First-principles data

With PBE+D3(BJ), we obtain for PtHfSe₄ in No. 10 (at a pressure of 8 GPa) a volume per atom of 19.5 Å³ per atom. With MACE-MPA-0 (machine-learned potential), we obtain for ordered LuGa₀.₅Al₀.₅O₃ in No. 146 a volume per atom of 11.0 Å³ per atom. Experiment gives unstrained SiO2 (Fd-3m) a volume of 15.04 Å³/atom (diffraction). Calculations on β-cristobalite SiO₂ in No. 227 (uniaxial strain ∥ [001]: +2.4%) with PET-OMAD-S (machine-learned potential) yield a volume per atom of 17.2 Å³ per atom. Experimentally, MgI2 (P-3m1) has a volume of 34.18 Å³/atom (150 K, diffraction). Calculations on CdI2-type MgI2 in P-3m1 with PET-OMAD-S+D3(BJ) (machine-learned potential) yield a volume per atom of 31.0 Å³ per atom. Calculations on Zr₆CN₅ in No. 10 with DFT-PBEsol yield a volume per atom of 12.0 Å³ per atom. Calculations on ordered W₁.₅Mo₁.₅BP in No. 38 (biaxial ε∥ = -2%, (001) plane) with PET-MAD-S 1.6 (machine-learned potential) yield a volume per atom of 12.5 Å³ per atom. Calculations on Ti₂WNbO₈ in No. 6 with PET-OMat-S (machine-learned potential) yield a volume per atom of 11.5 Å³ per atom. Calculations on Sr2Ca2Bi2O in Imm2 with SevenNet-0 (machine-learned potential) yield a volume per atom of 30.2 Å³ per atom. Calculations on Ni₃PtSi₄ in No. 146 (uniaxial strain ∥ [0001]: +0.8%) with PET-MAD-S 1.6 (machine-learned potential) yield a volume per atom of 12.1 Å³ per atom. With PBE+D3(BJ), we obtain for InB₃N₂P₂ in No. 11 a volume per atom of 13.5 Å³ per atom. Measurements on unstrained Fe2BaS3 (Cmcm) find a volume of 21.70 Å³/atom (diffraction). With DFT-PBE, we obtain for Fe₂BaS₃ in No. 63 (uniaxial strain ∥ [100]: +0.75%) (remark: doubtful) a volume per atom of 20.3 Å³ per atom. With PET-OMat-S (machine-learned potential), we obtain for Cu2SSe in P3m1 (+0.75% biaxial strain in the (0001) plane) a volume per atom of 18.8 Å³ per atom. Calculations on SiGe7 in Amm2 (+2% uniaxial strain along [010]) with PET-MAD-S 1.6 (machine-learned potential) yield a volume per atom of 22.8 Å³ per atom. With rev-vdW-DF2, we obtain for ordered MoSe₀.₅Te₁.₅ in No. 156 (biaxial ε∥ = +0.75%, (0001) plane) a volume per atom of 24.3 Å³ per atom. With SevenNet-l3i5 (machine-learned potential), we obtain for Au2AgSn in P-6m2 (+1.6% biaxial strain in the (0001) plane) a volume per atom of 23.0 Å³ per atom. In experiments on unstrained AlAs (F-43m), the volume is 22.67 Å³/atom (diffraction). Calculations on zinc-blende AlAs (biaxial ε∥ = -0.8%, (110) plane) with GFN1-xTB (tight binding) yield a volume per atom of 21.5 Å³ per atom. Experiment gives LiIn (Fd-3m) a volume of 19.53 Å³/atom (diffraction). With SevenNet-l3i5 (machine-learned potential), we obtain for LiIn in Fd-3m a volume per atom of 20.5 Å³ per atom. With PET-MAD-S 1.6 (machine-learned potential), we obtain for ordered AlAs₀.₅Sb₀.₅ in No. 160 (uniaxial strain ∥ [112̄0]: -2%) a volume per atom of 25.9 Å³ per atom. In the lab, Ag (Fm-3m) shows a volume of 17.06 Å³/atom (diffraction). With DFT-PBEsol, we obtain for Ag in No. 225 a volume per atom of 16.6 Å³ per atom. Calculations on Ni₅CoFeMn in No. 25 (biaxial ε∥ = +1.2%, (001) plane) with PET-OMat-S (machine-learned potential) yield a volume per atom of 11.2 Å³ per atom. Calculations on B₄N₃As in No. 44 with PBE+D3(BJ) yield a volume per atom of 10.8 Å³ per atom. With PBE+D3(BJ), we obtain for ordered AsTeCl₀.₅I₀.₅ in No. 156 a volume per atom of 28.5 Å³ per atom. Calculations on NiAuY₂O₆ in No. 14 with PBE+U yield a volume per atom of 12.1 Å³ per atom. Calculations on ordered Sc₀.₇₅Ga₀.₂₅N in No. 123 with DFT-r2SCAN yield a volume per atom of 11.0 Å³ per atom.